Formula	Symmetry	Theory	Result	expt.
Zn2TaN3	Cmc2_1	HSE06	theoretical smallest direct band-gap energy Eg,dir 3.58 eV; theoretical E_gap with SO coupling 3.48 eV	Zn2TaN3 (alloy, P63mc): band gap = 2.4 eV (film, UV-Vis absorption)
GeTa2O6	C2/c	a learned potential, on slabs that it relaxed and DFT didn't	⟨γ⟩_Wulff (MLIP-relaxed slabs, not DFT-relaxed) 0.86 J/m^2; percentage area of the dominant form in the equilibrium habit, from slabs optimised with a machine-learned interatomic potential and not DFT 44 %; flatness of the Wulff construction from slabs optimized with a machine-learned interatomic potential and not with DFT 1.86; elongation of the equilibrium crystal shape from slabs relaxed with a machine-learned potential rather than DFT 1.08; sphericity Ψ of the Wulff construction from slabs optimized with a machine-learned interatomic potential and not with DFT 0.84	-
Ni8HgCdZn5Al2	I4mm	r2SCAN	crystal density 9.04 g/cc; formation energy ΔEcp relative to the most competing phases 37 meV atom⁻¹; cohesion energy 3.42 eV/atom; density of states at the Fermi energy 0.42 per eV per atom	-
ZrGeO4	I41/a	r2SCAN, without spin-orbit coupling, over all directions	conduction-band effective mass 1.22 mₑ	-